Computed values

Compound; Symmetry; System; Method; Remark; Calculated band gap [eV]; experiment
W₃V₂Ta; Amm2; on the lattice of TaNb2W3; WC; -; 0.00; -
Cd₄BeSSe₄; Imm2; -; HSE06; -; 1.79; -
Al₂CaS₄; R-3m; +1.5% shear strain between [1-100] and [0001]; r²SCAN+D3(BJ); -; 2.28; Al2CaS4 (Fddd): optical gap = 4.83 eV (at 13 K, by optical absorption, on a single crystal)
NbTiGe; P-62m; -; PBEsol; -; 0.00; -
InSr₂NaI₂Br₄; P1; at 2 GPa; HSE06; -; 3.67; -
SnZnCu₂Se₃S; Cm; -; MS-PBEl; -; 0.00; Cu2ZnSn(S0.25Se0.75)4 (alloy, kesterite, I-4): optical gap = 1.1 eV (film, solar cell absorber, S/(S+Se) ratio by EDS, external quantum efficiency)
Hg₂CdMg₃Se₆; C2/m; on the lattice of Mg3CdHg2S6; HSE06; -; 1.88; -
ZnCd₃Se₃Te; Pm; -2.4% biaxial strain in the (010) plane; HSE06; -; 1.65; -
V2S5; P21/m; +1% biaxial strain in the (001) plane, other dimensions held; r²SCAN+rVV10; doubtful: the gap is so narrow that the bands may be crossed or inverted; 0.06; -
YLiTe₂; P3m1; -; DD-r²SCANH; -; 2.27; -
AlNb₂HfC₄; Pmmm; -; LAK; -; 0.00; -
LaGaOSeS; P21/m; -; HSE06; -; 2.77; -
In2Sc5TiAg4; I4/mmm; -; HISS; -; 0.00; -
V₂WC₂Si; P6₃/mmc; -; PBEsol; -; 0.00; -
GaInAg₂Se₄; I-42m; -; HSE06; -; 0.84; AgGa0.5In0.5Se2 (alloy, I-42d): band gap = 1.4 eV (optical transmission edge)
BaO₃; Aea2; at 10 GPa; PBE0+SOC; -; 5.86; -
ordered Al₀.₅Ga₀.₅N; P4/nmm; 2 + 2 superlattice; r²SCAN; -; 2.65; -
Ga₃InAu₄Hf₄; P-43m; at 3 GPa; HSE06; -; 0.77; -
BaSiP2O8; C2/m; at 1.5 GPa; HSE06; -; 7.50; -
NbScO₄; I4₁/a; -; WC; -; 3.38; NbScO4 (monoclinic wolframite-type, P2/c): band gap = 4.8 eV (powder, UV-vis diffuse reflectance)
GaIn₄NSb₄; R3m; -; HSE06; -; 0.00; -
Zn₂GeO₄; Cmmm; on the lattice of Zn2SnO4; PBEsol; -; 0.44; unstrained Zn2GeO4 (R-3): band gap = 4.4 eV (powder, diffuse reflectance)
ZrGd₃O; P-4m2; -3% uniaxial strain along [001]; PBEsol; -; 0.00; -
Nb₂SrBaO₆; Fm-3m; at 5 GPa; r²SCAN+rVV10; -; 0.00; -